First-principles data

| Formula | Symmetry | System | Theory | Remark | Volume [Å³ per atom] | measured |
|---|---|---|---|---|---|---|
| cubic Laves phase NpIr2 | - | - | GGA-PBEsol | - | 17.2 | volume 17.64 Å³/atom (diffraction) |
| trigonal Ag8Li | P-3m1 | - | r²SCAN | - | 17.1 | - |
| Mn3Al2Si | Cmmm | - | r²SCAN | - | 12.7 | - |
| BeZnHgSe3 | Cm | - | MACE-MPA-0 (machine-learned potential) | - | 23.3 | - |
| orthorhombic CoReO4 | Cmmm | - | GGA-PBEsol | - | 9.6 | - |
| monoclinic PbSi7C2 | Cm | - | GGA-PBEsol | - | 17.3 | - |
| tetragonal Sc2Pd3ZnSi4 | P-4m2 | - | vdW-DF3-opt1 | - | 15.9 | - |
| cubic PuSi3 | Pm-3m | - | r²SCAN | not the ground state | 16.4 | - |
| cubic carbon dioxide (CO2) | Pa-3 | - | rev-vdW-DF2 | - | 14.2 | volume 14.82 Å³/atom (150 K, diffraction) |
| ZnTl2CdF6 | P4/mmm | at 3 GPa | MS0 | - | 15.4 | - |
| orthorhombic Ca3Y | Cmmm | - | r²SCAN | - | 39.8 | - |
| KLaZr2O6 | Amm2 | - | SCAN | - | 14.2 | - |
| rhombohedral Ni3ZnO7 | R-3 | (0001) in-plane biaxial strain of +1% | PET-MAD-S 1.6 (machine-learned potential) | - | 10.1 | - |
| trigonal Bi2CN2O2 | P-3m1 | - | MACE-MPA-0 (machine-learned potential) | - | 15.9 | - |
| NiCdF6 | R-3 | -1% uniaxial strain along [0001] | HSE | - | 13.0 | - |
| tetragonal TaAg2Cu | P4/mmm | - | r²SCAN | - | 15.9 | - |
| Ag3AuHg2O8 | P-1 | -1% uniaxial strain along [100] | HSE | - | 12.9 | - |
| tetragonal Co3CuNi4 | P4/mmm | - | r²SCAN | - | 10.7 | - |
| B19 TiPd | - | -1.2% axial strain in the [100] direction | GGA-PBEsol | - | 15.0 | unstrained TiPd (Pm-3m): volume 16.08 Å³/atom (diffraction) |
| Hf8Co3Cu | C222 | - | GGA-PBEsol | - | 17.5 | - |
| cubic PtLi7 | Fm-3m | (001) in-plane biaxial strain of +2% | DFT-LDA | - | 14.7 | - |
| tetragonal Fe2Pt3Ni2 | I4mm | - | PET-OMat-S (machine-learned potential) | - | 13.3 | - |
| tetragonal V2Pt3Zn | P4/mmm | - | PET-OMat-S (machine-learned potential) | - | 14.4 | - |
| ZrSe3 | Cmcm | -2% biaxial strain in the (010) plane | GFN1-xTB (tight binding) | doubtful: it relaxed to a cell whose proportions differ from the given one's by over 8% | 21.1 | unstrained ZrSe3 (P21/m): volume 23.74 Å³/atom (diffraction) |